Simulation summary

When cubic GaCs3Cl6 (space group Fm-3m) is calculated with PBE+D3(BJ), the calculated lowest direct bandgap is 3.595 eV.

We ran PBE on BiMn2SbO6 (space group R3) (spins ferromagnetic) (remark: doubtful: it includes the strain energy of another functional's geometry) and found that its formation energy per atom is -1.35 eV per atom.

We ran PBE on rhombohedral PbSiGe2 (space group R3m) (-2% equibiaxial strain in (11-20)) and found that its atomic volume is 26.5 Å^3/atom.

We ran PBE on hexagonal PdCsCl3 (space group P6_3/mmc) (keeping the CsCuCl3 lattice) and found that its ⟨dNN⟩ is 2.761 Å and its Pd-site bond length averaged over the 6 nearest neighbours is 2.533 Å.

When orthorhombic TaTi2HfO8 (space group Cmmm) is calculated with PBEsol, the formation energy per atom is -3.16 eV per atom.

When tetragonal Al6CoRhRu4 (space group P4mm) (+0.75% equibiaxial strain in (001)) is calculated with PBEsol, the D(E) averaged from about 0.4 eV below to about 0.4 eV above EF is 0.560 states/eV per atom, the elastic strain energy is 1.614 meV per atom and the avg. in-plane stress (+ = tension) is 2.779 GPa.

We ran LDA+U on rhombohedral MnVSr3O8 (space group R3m) (ε_biax = +3% in the (0001) plane, all other strains zero) and found that its electron effective mass m* is 1.76 m₀.

We ran CHGNet 0.3.0 (machine-learned potential) on cubic Ta (space group Im-3m) and found that its GH is 26.91 GPa, its E_VRH is 77.17 GPa, its elastic stiffness coefficient c11 is 225.4 GPa, its elastic stiffness coefficient c12 is 179.6 GPa, its elastic stiffness coefficient c44 is 29.94 GPa and its Poisson's ratio (Voigt–Reuss–Hill average) is 0.434. In experiments on it, the shear modulus is 69.2 GPa (bcc), the Young's modulus is 186 GPa (body-centered cubic, 298 K), the C11 is 267 GPa (single crystal, 300 K), the C12 is 154.46 GPa (cubic, single crystal, 298 K), the C44 is 82.5 GPa (bcc, 298 K) and the Poisson's ratio is 0.35 (annealed).

When LaNi2B2C (space group I4/mmm) is calculated with PBE, the atomic volume is 11.8 Å^3/atom.

When orthorhombic FeCo (space group Imma) (+0.8% equibiaxial strain in (001)) is calculated with PBEsol, the atomic volume is 11.0 Å^3/atom. In the lab, unstrained FeCo (Pm-3m) shows a volume of 11.66 Å³/atom (diffraction).

We ran PBE+U on Ag2NiO2F (space group P-3m1) and found that its magnetic moment is 0.17 μB/atom.

We ran PET-MAD-S 1.6 (machine-learned potential) on cubic TiSrO3 (+1% equibiaxial strain in (001)) and found that its atomic volume is 12.1 Å^3/atom. When unstrained TiSrO3 (Pm-3m) is measured, the volume is 11.91 Å³/atom (diffraction).

When orthorhombic Sn2PbBaO6 (space group Amm2) (-1.6% equibiaxial strain in (001)) is calculated with PW91, the calculated VBM–CBM gap is 0.88 eV.

We ran r2SCAN on WSiC2 (space group P3m1) and found that its elastic stiffness coefficient c33 is 539.3 GPa, its elastic stiffness coefficient c44 is 52.70 GPa, its Poisson's ratio (Voigt–Reuss–Hill average) is 0.328, its longitudinal sound speed in the polycrystalline material is 6.609 km/s, its polycrystalline transverse sound velocity is 3.343 km/s and its θD from elastic constants is 494.5 K.

We ran PBE+D3(BJ) on hexagonal ordered W0.5Mo0.5NBr (space group P-6m2) and found that its atomic volume is 14.5 Å^3/atom.

We ran r2SCAN on BaAlGe (space group P-6m2) and found that its atomic volume is 28.4 Å^3/atom.